Calculated properties

With mBJ, we obtain for fangite (Tl$_{3}$AsS$_{4}$) (on the r2SCAN+rVV10 structure) a calculated bandgap of 1.95 eV. Experimentally, it has a band gap of 1.8 eV.

Calculations on CeRhIn$_{5}$ (space group P4/mmm) with r2SCAN+rVV10 yield a bulk modulus B$_{0}$ of 78 GPa. When CeRhIn5 (P4/mmm) is measured, the bulk modulus is 82.5 GPa (tetragonal HoCoGa5 type, single crystal, 300 K, resonant ultrasound spectroscopy).

Calculations on hcp scandium (space group P6$_{3}$/mmc) with vdW-DF2 yield a volume per atom of 25.0 Å3/atom. When it is measured, the volume is 24.81 Å³/atom (diffraction).

With r2SCAN, we obtain for dreyerite (bismuth vanadate) a volume per atom of 14.3 Å3/atom. Experimentally, it has a volume of 14.63 Å³/atom (diffraction).

Calculations on uranium tetraboride (space group P4/mbm) with r2SCAN yield an enthalpy of formation of -0.57 eV atom⁻¹. When UB4 (P4/mbm) is measured, the formation enthalpy is -245.7 kJ/mol (298 K).

Calculations on zircon-type ZrSiO$_{4}$ with MS2 yield a second-order elastic constant C$_{33}$ of 478 GPa, a second-order elastic constant C$_{44}$ of 107 GPa and a second-order elastic constant C$_{66}$ of 46.8 GPa. Experimentally, ZrSiO4 (I41/amd) has a C33 of 490 GPa (zircon, single crystal, set iii of three), a C44 of 113.6 GPa (zircon) and a C66 of 48.92 GPa (zircon, 293 K, resonant ultrasound spectroscopy).

With PBEsol, we obtain for galena (lead sulfide) a v$_{L}$ of 3.67 km s⁻¹, a shear wave velocity of 2.06 km s⁻¹ and a T$_{Debye}$ of 222 K. When it is measured, the longitudinal speed of sound is 4080 m/s, or 4.08 km/s (cubic, 298 K), the transverse speed of sound is 2.05 km/s (from the shear modulus and density) and the Debye temperature is 228 K.

Calculations on scheelite-type strontium molybdate with HSEsol yield a static dielectric constant κ of 9.3. Measurements on SrMoO4 (I41/a) find a static permittivity of 9.49 (ceramic, microwave frequency).

With revPBE, we obtain for erbium disilicide (space group P6/mmm) an enthalpy of formation of -0.46 eV atom⁻¹.

Calculations on YAG (YAG) (space group Ia$\bar{3}$d) with r2SCAN, Reuss's bound at 300 K yield a bulk modulus B$_{0}$ of 180 GPa. Measurements on it find a bulk modulus of 178.2 GPa (ceramic).

Calculations on orpiment (arsenic trisulfide) with MS2 yield an a-axis length of 4.482 Å, a cell length b of 10.354 Å, a c of 12.083 Å and a beta of 111.41 deg. In the lab, it shows a = 4.22, b = 9.57, c = 11.46 Å (monoclinic layered orpiment, powder XRD, on the paper's own axes).

With r2SCAN+rVV10, corrected for spin-orbit coupling, we obtain for Eu$_{3}$Sb$_{4}$S$_{9}$ (space group Pnma) an enthalpy of formation of -1.15 eV atom⁻¹.